Simulation summary

formula	space group	system	method	remark	result	observed
CdMg2O3	C2/m	-	PBEsol	-	cell parameter a 13.59 angstrom; b lattice parameter 3.096 angstrom; c lattice constant 6.262 angstrom; mass density 5.425 g/cm^3; mean nearest-neighbour distance 2.128 angstrom; conventional-cell β 103.8 °	-
zinc selenite (ZnSeO3)	Pbca	+2.25% uniaxial strain along [100]	PET-OMat-S (machine-learned potential)	-	volume 14.5 Å^3/atom	unstrained ZnSeO3 (Pbca): volume 13.40 Å³/atom (diffraction)
CuLi2NaO2	I4mm	-	PBEsol	-	volume 11.6 Å^3/atom	-
Pb3PtSe3Te	P4/mmm	-	PW91	-	near-Fermi-level density of states (DOS, window half-width ≈ 0.2 eV) 0.369 states/eV per atom	-
Pt3CoSiGe3	Pm	-	PET-OMat-S (machine-learned potential)	-	incompressibility 152 GPa	-
titanium diselenide (TiSe2)	-	two-dimensional (2D) nanosheet	rev-vdW-DF2	doubtful: it includes the strain energy of another functional's geometry	formation energy from the elements -1.05 eV/atom	-
MoHfN2	P-6m2	+1% biaxial strain in the (0001) plane	PBEsol	-	lattice strain Δd/d0 of the (0001) planes -0.844 %	-
Co2LaSi	R-3m	on the lattice of LaPt2Si	optB86b-vdW	-	near-Fermi-level density of states (DOS, window half-width ≈ 0.2 eV) 1.175 states/eV per atom; average vF 2.081 10⁵ m/s; largest atomic spin magnetic moment 0.029 Bohr magnetons	-
IrCu7	P4/mmm	-1.5% uniaxial strain along [110]	PBEsol	-	mean transverse normal strain 0.520 %	-
TaNbN2	Imm2	-	LDA	-	theoretical direct gap Eg,dir 0.612 eV	-
Ag2AuRu	Pmm2	-	PBE	-	formation energy from the elements 0.34 eV/atom	-
In4PAs2Sb	Amm2	-	PET-OMat-S+D3(BJ) (machine-learned potential)	-	incompressibility 51 GPa	-
Ga2PSb	R-3m	-	SCAN	-	DOS(EF) 0.406 states/eV per atom; average vF 11.93 10⁵ m/s	-
Ag	Fm-3m	-	PBEsol	doubtful	near-Fermi-level density of states (DOS, window half-width ≈ 0.2 eV) 0.263 states/eV per atom; average vF 14.14 10⁵ m/s; total energy with respect to the P63/mmc structure -0.09 meV per atom	-
titanium orthosilicate (TiSiO4)	Cmmm	-	LDA	-	volume 8.9 Å^3/atom	-
AlCuNF	P3m1	-	WC	-	effective mass of electrons 0.48 m0	-
Ag3LiCl4	P-43m	-	PBE	-	theoretical direct gap Eg,dir 1.961 eV	-
MoWSe3Te	-	two-dimensional (2D) nanosheet, -0.75% uniaxial strain along a shortest lattice vector	PBEsol	doubtful	electron affinity 3.97 eV	-
YGaAlN3	Imm2	+1.6% biaxial strain in the (001) plane	PET-OMat-S (machine-learned potential)	-	E_strained − E_unstrained 7.127 meV per atom; mean in-plane stress (negative in compression) 6.164 GPa	-
iron digermanide (FeGe2)	Fmmm	+1% biaxial strain in the (001) plane	CHGNet 0.3.0 (machine-learned potential)	-	volume 14.5 Å^3/atom	-
Ti4CN3	Pmmm	-1% biaxial strain in the (010) plane	GFN1-xTB (tight binding)	-	E_strained − E_unstrained 2.368 meV per atom; mean in-plane stress (negative in compression) -4.332 GPa	-
Re2W2S7Se	P3m1	-	PET-OMat-S (machine-learned potential)	doubtful: it includes the strain energy of another functional's geometry	formation energy from the elements -0.51 eV/atom	-
Zn2HfBa	P4/mmm	+1% uniaxial strain along [110]	PBEsol	-	cell parameter a 3.443 angstrom; c lattice constant 7.675 angstrom; mass density 8.152 g/cm^3; mean nearest-neighbour distance 2.964 angstrom; min. Hf–1NN distance 2.809 angstrom; longest Hf–neighbour distance in the first coordination sphere 2.823 angstrom	-
Al4Ni3Co	P4/mmm	at 3 GPa	SevenNet-0 (machine-learned potential)	-	volume 11.7 Å^3/atom	-